Experiment gives PbS (Fm-3m) at ambient pressure a volume of 25.91 Å³/atom (150 K, diffraction).
Q: What does r2SCAN meta-GGA give for PbS [P21/m, No. 11] (pressure: 1.5 GPa)?
A: The volume is 29 Å³ per atom.

Task: estimate the PET-OMAD-S (machine-learned potential) result for Ir2CuMg [Cmm2].
Answer: volume 14 Å³ per atom